Calculated properties

At the HSE06@PBE level, a 2D sheet of Ge2TeSe (uniaxial ε = -1% along the shortest lattice translation) shows an ionization potential of 4.39 eV. At the MACE-MPA-0 (machine-learned potential) level, Ti4NbZr3Si8 in Pmm2, No. 25 (remark: without LO-TO splitting) shows a top zone-centre optical mode of 363 cm-1. According to GGA-PBE, Co2Sm3Si3 in Cmcm, No. 63 has a unit-cell edge length a of 4.126 angstrom, a length of lattice vector b of 10.77 angstrom and a unit-cell edge length c of 13.88 angstrom. As measured, WSi2 (C11 tetragonal, I4/mmm) has a formation enthalpy of -22 kcal/mol. According to r²SCAN, WSi2 in P6/mmm, No. 191 (remark: doubtful: it includes the strain energy of another functional's geometry) has a ΔE_f of 0.43 eV per atom. At the PET-OMAD-S (machine-learned potential) level, Sn3TiS4Se4 in Cm, No. 8 shows a ΔE_f of -0.57 eV per atom. According to PET-OMAD-S+D3(BJ) (machine-learned potential), BiSbSe3 in R3m (-0.5% biaxial strain in the (0001) plane) has a lowest zone-center optical phonon frequency (negative if imaginary) of 50.94 cm-1. At the r²SCAN level, HgZn2STe2 in P3m1, No. 156 (remark: doubtful: the gap is so narrow that the bands may be crossed or inverted) shows a calculated direct gap E_g,dir of 0.060 eV. According to B3LYP, Si2GeO6 in C2, No. 5 ((001) in-plane biaxial strain of +2.4%, no out-of-plane cell relaxation) has a calculated energy band gap of 6.94 eV. According to rev-vdW-DF2, VTiGe4 in F222, No. 22 has a DOS near E_F (about ±0.2 eV) of 0.467 states/eV per atom. According to GGA-PBEsol, In5Cl9 in R-3c, No. 167 has an electron effective mass of 0.54 m_0. At the r²SCAN level, VCoN2 in R-3m, No. 166 shows a DOS near E_F (about ±0.2 eV) of 0.342 states/eV per atom, an average v_F of 2.207 10⁵ m/s, an electron spin polarization in an energy window around E_F of 94.79 % and a largest local magnetic moment (spin contribution) of 1.374 μ_B. In experiments on FePO4 (Pnma), the ordered moment is 4.15 μB (for Fe, at 2 K, by neutron diffraction, on a powder). At the DFT-LDA level, FePO4-II shows a DOS near E_F (about ±0.4 eV) of 0.351 states/eV per atom, an electron spin polarization in an energy window around E_F of -22.07 % and a largest local magnetic moment (spin contribution) of 3.725 μ_B. At the GGA-PBEsol level, Mg2Na4SeS3 in Fmm2, No. 42 (uniaxial strain ∥ [010]: +4.5%) (remark: without LO-TO splitting) shows a top zone-centre optical mode of 323 cm-1. At the AM05+U level, TiBiSc2O6 in R32 (at 2 GPa) shows a magnetic moment of 0.08 μ_B/atom. At the mBJ level, Sn3SiO8 in P2, No. 3 shows an electron effective mass of 0.28 m_0. According to GFN1-xTB (tight binding), AlGa2InP4 in Cm, No. 8 (-1% biaxial strain parallel to (010)) has a strain-induced change in total energy of 1.974 meV per atom and a mean in-plane stress (negative in compression) of -1.400 GPa. In the lab, BaSrTi2O6 (alloy, Pm-3m) shows a smallest direct gap of 3.96 eV (film, optical transmittance). At the B3LYP level, BaSrTi2O6 in Fm-3m shows a calculated direct gap E_g,dir of 3.640 eV. At the GGA-PBEsol level, LN-type SnZnO3 (uniaxial strain ∥ [11-20]: -1%) shows an electron effective mass of 0.19 m_0. According to GGA-PBE, LiBF4 in P-43m, No. 215 has a G_Hill of 16.48 GPa, a Young's modulus (Voigt–Reuss–Hill average) of 43.24 GPa, an elastic modulus C11 of 68.90 GPa, an elastic modulus C12 of 23.12 GPa and an elastic modulus C44 of 13.19 GPa. At the r²SCAN level, MnBe3RbF9 in P-6c2, No. 188 shows a largest local magnetic moment (spin contribution) of 4.650 μ_B. At the GGA-PBEsol level, AlGa5P6 in Cm, No. 8 ((001) in-plane biaxial strain of +4.5%, no out-of-plane cell relaxation) shows an electron effective mass of 0.12 m_0. According to r²SCAN+D3(BJ), NbAlLu4O10 in Cc, No. 9 (+3% biaxial strain parallel to (001)) has a reciprocal of the direction-averaged inverse hole effective mass of 3.534 m_0. According to MACE-MPA-0 (machine-learned potential), Pb3HgTe4 in R3m has a ΔE_f of -0.23 eV per atom. At the PET-MAD-S 1.6 (machine-learned potential) level, MgCdHgSe3 in P3m1 shows a compression modulus of 48 GPa.